Computed values

Ba$_{3}$Bi$_{4}$O$_{9}$ [R32] | r2SCAN | hole effective mass (harmonic mean over directions) 0.728 m_0 | G$_{VRH}$ 20.74 GPa | Young's modulus (Voigt–Reuss–Hill average) 51.78 GPa | Poisson's ratio (Voigt–Reuss–Hill average) 0.248 | polycrystalline P-wave velocity 2.919 km s⁻¹
HfMo [Cmme] | PBEsol | electronic density of states near the Fermi level (within about 0.2 eV) 1.034 states/eV per atom | mean Fermi velocity ⟨v$_{F}$⟩ 3.940 10⁵ m/s
hcp indium | r2SCAN | electronic density of states near the Fermi level (within about 0.4 eV) 0.455 states/eV per atom | highest zone-center phonon frequency of the computed cell 110.6 cm-1
ZrNi2Si2 [I4/mmm], -2.25% biaxial strain in the (110) plane | HSE12s | mean atomic volume 13 Å^3/atom [measured: unstrained ZrNi2Si2 (I4/mmm): volume = 13.61 Å³/atom (diffraction)]
Ag2In2SeS3 [C2] | PBEsol | transverse elastic wave velocity in the polycrystal 1.734 km s⁻¹ | Θ$_{D}$ (elastic) 200.3 K
SiC$_{3}$O$_{8}$ [C2] | PBEsol | Θ$_{D}$ (elastic) 715.8 K
3R-molybdenum ditelluride, +1.5% (0001) biaxial strain | r2SCAN+rVV10 | a 3.604 Å | c 21.13 Å | density ρ 7.360 g cm⁻³ | avg. NN distance r$_{NN}$ 2.735 Å | shortest Mo–neighbor distance in the first coordination shell 2.734 Å | first-shell Mo bond distance (max.) 2.736 Å [measured: unstrained MoTe2 (P63/mmc): density = 7.7 g/cm³]
Sc$_{2}$TaPt$_{3}$ [Immm] | PBEsol | formation energy per atom -1.0 eV/atom
Ru$_{2}$Rh [P$\bar{6}$m2] | HSE06 (remark: without LO-TO splitting) | highest Γ-point phonon frequency 269 cm-1
KMg$_{4}$Sb$_{3}$ [R$\bar{3}$m] | PBEsol (remark: doubtful) | ε$_{s}$ 15
Ca$_{3}$Mg$_{2}$Al [P4/mmm] | LDA | mean atomic volume 27 Å^3/atom
In2GaP3 [P3m1], -0.75% biaxial strain in the (0001) plane | r2SCAN | elastic strain energy 1.373 meV per atom | average in-plane normal stress (+ tensile, − compressive) -1.189 GPa
TiSi$_{3}$O$_{8}$ [Cmmm] | HSE06 | calculated energy gap 3.6 eV
InScGe$_{2}$O$_{7}$ [C2], in the unit cell of YScGe$_{2}$O$_{7}$ | r2SCAN | lowest zone-center optical phonon frequency (negative if imaginary) 84.00 cm-1 | average high-frequency dielectric constant 3.634 | static refractive index n(0) averaged over directions 1.906
Sc2SbTe [P4/mmm] | r2SCAN | mean atomic volume 25 Å^3/atom
CsLiSO$_{4}$ (cesium lithium sulfate) [F$\bar{4}$3m] | PBEsol | formation energy per atom -2.0 eV/atom
Mg$_{4}$BiPN$_{6}$ [Cm] | PBEsol | ε$_{s}$ 11
Ti$_{3}$S$_{3}$Se$_{2}$Te [R3] | r2SCAN+D3(BJ) | mean atomic volume 21 Å^3/atom
Al2TeSe4 [I4/m] | PBEsol (remark: doubtful) | conduction-band effective mass 0.25 m_0
BaAg$_{2}$SiSe$_{4}$ [I$\bar{4}$2m], +1.5% (001) biaxial strain | HSE06 (remark: without LO-TO splitting) | highest Γ-point phonon frequency 413 cm-1
Ta2W7 [P-3m1] | HSEsol | calculated energy gap 0.0 eV
Cs4ClBr3 [Pm-3m], on the lattice of Fr4ClBr3 | r2SCAN | lowest zone-center optical phonon frequency (negative if imaginary) 26.69 cm-1 | average high-frequency dielectric constant 2.328 | static refractive index n(0) averaged over directions 1.526 | double refraction (n$_{e}$ − n$_{o}$) 0.000
SrLaZnNbO$_{6}$ [P1] | HSE06 (remark: doubtful; without LO-TO splitting) | highest Γ-point phonon frequency 786 cm-1
V4Mo [R-3m] | PET-OMAD-S (machine-learned potential) | G$_{VRH}$ 27.11 GPa | Young's modulus (Voigt–Reuss–Hill average) 77.45 GPa | elastic constant C$_{11}$ 214.3 GPa | elastic constant C$_{12}$ 159.2 GPa | elastic constant C$_{13}$ 167.5 GPa | elastic constant C$_{33}$ 208.1 GPa